Task: estimate the r2SCAN+rVV10 result for Ca4TiSi4O14·5H2O (P1).
Answer: cell volume per atom 9.8 Å3/atom

Q: What does r2SCAN+rVV10 give for MgTiTe (P4/nmm, #129)?
A: The cell volume per atom is 21.1 Å3/atom.

Q: What does r2SCAN meta-GGA give for Ti2Ru2Si (P3m1, #156)?
A: The cell volume per atom is 13.9 Å3/atom.

Task: estimate the r2SCAN+rVV10 result for As2Te6 (I213, #199) (spin polarization neglected).
Answer: cell volume per atom 38.4 Å3/atom

Q: What does r2SCAN meta-GGA give for YFeScCrN4 (C2/m, #12)?
A: The cell volume per atom is 10.9 Å3/atom.

Task: estimate the r2SCAN meta-GGA result for K4(CN)2S (Pbam, #55).
Answer: cell volume per atom 27.2 Å3/atom

Task: estimate the r2SCAN+U result for MnO (P63/mmc, #194).
Answer: cell volume per atom 11.0 Å3/atom
Measurements on MnO (Fm-3m) find a volume of 10.98 Å³/atom (diffraction).

Task: estimate the r2SCAN meta-GGA result for RbKBa3Fe4WO13 (P63mc).
Answer: cell volume per atom 15.2 Å3/atom

Task: estimate the r2SCAN meta-GGA result for TiV4NiGa2 (P-4m2).
Answer: cell volume per atom 13.7 Å3/atom

Task: estimate the r2SCAN meta-GGA result for C15 PrPt2.
Answer: cell volume per atom 19.7 Å3/atom
In experiments on it, the volume is 19.09 Å³/atom (diffraction).

Task: estimate the r2SCAN+rVV10 result for Sb2SiSe5 (P21/c, #14).
Answer: cell volume per atom 28.0 Å3/atom

Task: estimate the r2SCAN+rVV10 result for CuRuO4 (Cmmm, #65).
Answer: cell volume per atom 10.0 Å3/atom

Task: estimate the r2SCAN meta-GGA result for Co4Si3 (P21, #4).
Answer: cell volume per atom 10.6 Å3/atom

Q: What does r2SCAN meta-GGA give for ScIn5O4 (P-3m1, #164)?
A: The cell volume per atom is 17.8 Å3/atom.

Task: estimate the r2SCAN+rVV10 result for Al2NbO5 (P21/c, #14).
Answer: cell volume per atom 9.6 Å3/atom

Q: What does r2SCAN+rVV10 give for PbIn2Se4 (Pnma, #62)?
A: The cell volume per atom is 25.3 Å3/atom.